Computed values

[DFT-PBEsol] Ta2AlC MAX phase, silicon atom occupying an aluminum lattice site (Si_Al), substitution level 1/8 (remark: doubtful): substitutional energy = 0.14 eV
[DFT (r2SCAN)] ordered Hf0.5Ti0.5N(010) surface [No. 59], 4.4 Å thin film: density of states N(E) averaged over approximately E_F ± 0.2 eV = 0.427 states/eV per atom
[LDA+U] MnZnF4(010) surface [No. 14], 7.2 Å thin film (remark: not the ground state; doubtful: it includes the strain energy of another functional's geometry): γ_surf = 0.88 J m-2
[optPBE-vdW] Mg4CuZn, (100) slab, thickness ~13 Å, Cd replacing the outermost Mg atoms: calculated band gap E_g = 0.00 eV
[rMS-RPBEl] RuAl2 [I4/mmm], Cd substituting for Al, 1 in 32: substitutional energy = 2.06 eV
[DFT (r2SCAN)] HfZr5C5 [No. 2], neutral carbon vacancy defect (Vac_C) (site 2 of 3), supercell size: 33 atoms, reference: pure elements: energy of formation = 1.51 eV
[DFT-PBEsol] ErFe2Si2 [I4/mmm], (100) surface, 5.8 Å film: γ_surf = 2.41 J m-2
[hybrid DFT (HSE06)] ilmenite-type CaSnO3, scandium atom occupying a calcium lattice site (Sc_Ca), substitution level 1/14: calculated widest DOS gap near the Fermi level E_F = 4.550 eV, calculated energy gap between occupied and unoccupied states = 0.000 eV [experiment: undoped CaSnO3 (R-3): band gap = 4.4 eV (powder, optical absorption)]
[hybrid DFT (HSE06)] La3Cu2Zn7(100) surface [No. 12], 4.4 Å thin film: work function φ = 3.12 eV
[SOGGA11] TiIrSi [No. 157], manganese atom occupying a titanium lattice site (Mn_Ti), substitution level 1/9: density of states N(E) averaged over approximately E_F ± 0.4 eV = 0.669 states/eV per atom, near-E_F spin polarization = -3.23 %, total magnetization of the cell = 2.843 μ_B, highest spin magnetic moment among all atomic sites = 3.168 μ_B
[MS2] Ga2AlPAs2(010) surface [No. 44], 5.9 Å thin film: E_vac − E_VBM = 5.60 eV
[r2SCAN+D3(BJ)] K3ZnH5 [No. 140]: volume per atom = 16.6 A^3/atom [experiment: volume = 17.83 Å³/atom (diffraction)]
[optB88-vdW] Rb2NaAs [P63/mmc], Te substituting for As, 1 in 8 (remark: doubtful): total magnetization of the cell = 0.120 μ_B, highest spin magnetic moment among all atomic sites = 0.001 μ_B
[EAM (force field)] CoNiCu4 [Cm]: bulk modulus = 132 GPa
[DFT (LDA)] CdZn3Se4 [P-4m2]: calculated widest DOS gap near the Fermi level E_F = 0.950 eV, calculated energy gap between occupied and unoccupied states = 0.950 eV [experiment: CdZn3Se4 (alloy, F-43m): band gap = 2.46 eV (film, 15 K, photoluminescence)]
[optB86b-vdW+SOC] TiFeP [No. 189]: calculated band gap E_g = 0.00 eV
[DFT-PBEsol] ordered Ta2.5Nb2.5W [No. 12]: density of states N(E) averaged over approximately E_F ± 0.4 eV = 1.108 states/eV per atom
[HSE03] ScNbC2 [No. 194]: density of states N(E) averaged over approximately E_F ± 0.2 eV = 0.149 states/eV per atom
[BLYP] YFeC [P42/mmc], Lu substituting for Y, 1 in 8 (remark: doubtful: it includes the strain energy of another functional's geometry): substitutional energy = 0.10 eV
[r2SCAN-L] TiRhAs [No. 62], hafnium atom occupying a titanium lattice site (Hf_Ti), substitution level 1/8 (remark: doubtful: it includes the strain energy of another functional's geometry): substitutional energy = -0.25 eV
[SevenNet-l3i5 (machine-learned potential)] Zr2VPt [No. 123], neutral platinum vacancy defect (Va_Pt), supercell size: 32 atoms, reference: pure elements: energy of formation = 2.32 eV
[DFT (r2SCAN)] NbGeTe4 [No. 36] (remark: doubtful: it includes the strain energy of another functional's geometry): formation energy from the elements = -0.27 eV atom⁻¹
[TASK] SrHfO3 [No. 127]: strong-absorption edge at α = 10 × 10⁴ cm⁻¹ = 6.087 eV, reflectance at 589 nm = 9.526 %, RI at 589 nm = 1.893, k at 589 nm = 0.000, RI at 193 nm = 2.424, k at 193 nm = 0.330
[DFT-PBEsol] BaCa2Au2(010) surface [No. 36], 14.6 Å thin film: γ_surf = 0.55 J m-2